With HSE06, we obtain for barium strontium calcium selenide (BaSr₂CaSe₄) (space group P2/m, monoclinic) (-2% uniaxial strain along [100]) (remark: without LO-TO splitting) a highest zone-center phonon of 188 cm-1.
Calculations on NbRuIrCo (space group Pmmm) with MACE-MPA-0 (machine-learned potential) (remark: without LO-TO splitting) yield a highest zone-center phonon of 200 cm-1.
With r2SCAN, we obtain for rubidium lithium cadmium oxide (RbLiCd₃O₄) (space group Cm, monoclinic) (remark: without LO-TO splitting) a highest zone-center phonon of 519 cm-1.
With r2SCAN, we obtain for alpha-zinc pyrovanadate (-1.5% uniaxial strain along [001]) (remark: without LO-TO splitting) a highest zone-center phonon of 981 cm-1.
Calculations on Sc₂ZnIn intermetallic (space group Fm3̄m, cubic) with PBEsol (remark: without LO-TO splitting) yield a highest zone-center phonon of 218 cm-1.
With HSE06, we obtain for Ti2Sn (space group I4/mmm) (+1.2% shear strain between [001] and [100]) (remark: without LO-TO splitting) a highest zone-center phonon of 283 cm-1.
Calculations on PdCuZnAl intermetallic (space group F4̄3m, cubic) with PET-OMat-S (machine-learned potential) (remark: without LO-TO splitting) yield a highest zone-center phonon of 252 cm-1.
With rVV10, we obtain for ReMoS4 (space group Amm2) (remark: without LO-TO splitting) a highest zone-center phonon of 390 cm-1.
With HSE06, we obtain for In₂HfZn₃ intermetallic (space group P4/mmm, tetragonal) (remark: without LO-TO splitting) a highest zone-center phonon of 138 cm-1.
Calculations on scandium indium nitride (Sc₃In₂N₅) (space group C2/m, monoclinic) with PBEsol (remark: without LO-TO splitting) yield a highest zone-center phonon of 578 cm-1.
With MACE-MPA-0 (machine-learned potential), we obtain for LaSrMg₄ intermetallic (space group F4̄3m, cubic) (remark: without LO-TO splitting) a highest zone-center phonon of 249 cm-1.
Calculations on AgAuI2 (space group P63/mmc) (on the lattice of KAuI2) with r2SCAN (remark: without LO-TO splitting) yield a highest zone-center phonon of 180 cm-1.
With PBEsol, we obtain for silver cadmium zirconium sulfide (Ag₂CdZrS₄) (space group I4̄2m, tetragonal) (-1.5% biaxial strain in the (100) plane, other dimensions held) (remark: without LO-TO splitting) a highest zone-center phonon of 366 cm-1.
Calculations on ZrIrZnIn intermetallic (space group F4̄3m, cubic) (-1% uniaxial strain along [110]) with r2SCAN (remark: doubtful: differences from other cells or methods may come from unequal k-meshes, smearings or other settings; without LO-TO splitting) yield a highest zone-center phonon of 197 cm-1.
Calculations on L12 CoNi₃ with r2SCAN (remark: without LO-TO splitting) yield a highest zone-center phonon of 292 cm-1.
With WC, we obtain for Ag3Cd (space group Pm-3m) (remark: without LO-TO splitting) a highest zone-center phonon of 171 cm-1.
With N12, we obtain for Hg₄SSe₃ (space group Amm2, orthorhombic) (-4.5% uniaxial strain along [010]) (remark: without LO-TO splitting) a highest zone-center phonon of 222 cm-1.
With SevenNet-l3i5 (machine-learned potential), we obtain for Zr₂Fe₂Al intermetallic (space group Immm, orthorhombic) (+1.5% uniaxial strain along [100]) (remark: without LO-TO splitting) a highest zone-center phonon of 296 cm-1.
Calculations on strontium calcium antimonide (SrCaSb) (space group I4/mmm, tetragonal) (at 8 GPa) with r2SCAN (remark: without LO-TO splitting) yield a highest zone-center phonon of 246 cm-1.
With PET-OMAD-S (machine-learned potential), we obtain for hcp aluminium (space group P6₃/mmc, hexagonal) (+2.4% shear strain between [1-100] and [0001]) (remark: without LO-TO splitting) a highest zone-center phonon of 308 cm-1.
With HSE06, we obtain for vanadium digermanide (VGe₂) (space group Fddd, orthorhombic) (remark: without LO-TO splitting) a highest zone-center phonon of 317 cm-1.
Calculations on RbNaMg2P2 (space group P4mm) with PET-MAD-S 1.6 (machine-learned potential) (remark: without LO-TO splitting) yield a highest zone-center phonon of 351 cm-1.
Calculations on Ga2BP3 (space group Imm2) with PET-MAD-S 1.6 (machine-learned potential) (remark: without LO-TO splitting) yield a highest zone-center phonon of 673 cm-1.
Calculations on monoclinic HfO2 (space group P21/c) (-3.6% uniaxial strain along [100]) with PBEsol (remark: without LO-TO splitting) yield a highest zone-center phonon of 776 cm-1. Experiment gives unstrained HfO2 (P21/c) a highest zone-centre phonon of 773 cm⁻¹ (Raman scattering).